First-principles data

Mn5Co(100) (No. 65), film 5.2 angstroms in thickness by PBEsol (remark: doubtful) -> vacuum work function 4.6 eV
α-Ga2O3 (No. 167), beryllium incorporated on the gallium sublattice, sublattice concentration 1/16 by HSE06 -> calculated maximum bandgap in the neighbourhood of the Fermi energy 4.121 eV, calculated highest occupied to lowest unoccupied eigenvalue gap 0.000 eV, total spin moment per cell 1 Bohr magnetons, maximum local spin moment 0.236 Bohr magnetons [experiment: undoped Ga2O3 (α, corundum, R-3c): band gap 5.1 eV]
CaMg3La2Pt4 (No. 21) by SCAN+rVV10 -> mean density of states in a window of roughly ±0.4 eV centred on E_F 0.494 states/eV per atom, ΔH_mix relative to Mg2LaPt2 (I4/mmm) and Ca2LaPt2 (I4/mmm) 14.85 meV atom⁻¹
BaCrO4(100) (No. 141), film 7.8 angstroms in thickness by HSE06 -> calculated energy band gap 4.2 eV [experiment: bulk BaCrO4 (Pnma): band gap 2.63 eV (powder, UV-visible diffuse reflectance)]
LiBSe2 (No. 122) by PBEsol+SOC (remark: doubtful: it includes the strain energy of another functional's geometry) -> E_form -0.6 eV per atom
VPt3(0001) (No. 194), film 4.5 angstroms in thickness by AM05 -> vacuum work function 5.5 eV
CrAl4(100) (No. 87), film 9.7 angstroms in thickness by LDA -> mean density of states in a window of roughly ±0.2 eV centred on E_F 0.619 states/eV per atom, near-E_F spin polarization -4.37 %, maximum local spin moment 1.548 Bohr magnetons
Sc2FePt, (110) film, about 11 Å thick, with Co for the outermost Fe by PBEsol -> mean density of states in a window of roughly ±0.2 eV centred on E_F 0.701 states/eV per atom
MgZn3SSe3(010) (No. 8), film 10.0 angstroms in thickness by HSE06 -> nearest-neighbor distance averaged over all atoms 2.387 Å, distance between the top and bottom atomic planes of the slab 8.418 Å, minimum distance between any two atoms 2.253 Å
TaRuP (No. 62), neutral tantalum vacancy, 24-atom simulation cell by PBEsol -> mean density of states in a window of roughly ±0.4 eV centred on E_F 0.505 states/eV per atom
Nb3Se5 (P1), neutral Se vacancy (site 7 of 10), 48-atom cell, Nb-rich by optB88-vdW (remark: doubtful: it includes the strain energy of another functional's geometry) -> E_f 1.6 eV
Sc3InN4(100) (No. 139), film 4.5 angstroms in thickness by HSE06 -> ionisation energy 4.5 eV